DFT results

Calculations on rhombohedral BaRh2In(11-20) (No. 166) (t_film = 11.5 Å) with optB88-vdW yield a work function of 3.48 eV.

With DFT (r2SCAN), we obtain for tetragonal ordered La4Ge2.5Sn0.5 (No. 82) a lattice constant a of 9.478 Å and a lattice constant c of 9.466 Å.

Calculations on tetragonal Y3Te2Se(110) (No. 139) (t_film = 5.9 Å) with DFT (PBEsol) yield a surface energy of 0.37 J/m2.

With DFT (PBEsol), we obtain for stannite Ag2CdGeSe4(100) (t_film = 14.7 Å) an electron affinity of 5.20 eV.

With hybrid DFT (HSE06), we obtain for tetragonal BaCu2O2 (No. 141) a lattice constant a of 5.754 Å and a lattice constant c of 10.05 Å. When BaCu2O2 (I41/amd) is measured, a = 5.722, c = 10.064 Å (diffraction).

With DFT (r2SCAN), we obtain for In substituting for Hg in a sheet of HgI2 (1 in 8) a work function of 4.75 eV.

With r2SCAN+D3(BJ), we obtain for Cl_O (site 1 of 3) in orthorhombic trivanadium heptaoxide (No. 59) (on 1 of 28 sublattice sites) a net spin moment of the cell of 5 μB and a largest spin moment on one atom of 1.344 μB.

With BEEF-vdW, we obtain for Ga_In in cubic La7In (No. 225) (on 1 of 4 sublattice sites) a density of states within about 0.4 eV of the Fermi level of 1.592 states/eV per atom.

Calculations on V_Hf⁰ in tetragonal HfSnO4 (No. 119) (30-site supercell, all Δμ = 0 relative to the elemental phases) with hybrid DFT (HSE06) (remark: doubtful: it includes the strain energy of another functional's geometry) yield a formation energy of 19.80 eV.

Calculations on rhombohedral Nb4VSn2(10-11) (No. 166) (t_film = 8.0 Å) with DFT (r2SCAN) yield a density of states within about 0.2 eV of the Fermi level of 0.631 states/eV per atom, a spin polarisation near the Fermi level of -6.60 % and a largest spin moment on one atom of 2.081 μB.

With DFT (PBEsol), we obtain for hexagonal MnFe2Co (No. 187) (remark: without LO-TO splitting) a highest zone-center phonon of 317 cm-1.

Calculations on the (100) surface of LaZnPO (P4/nmm) (12.0 Å film) with DFT (PBEsol) yield a surface energy of 0.98 J/m2.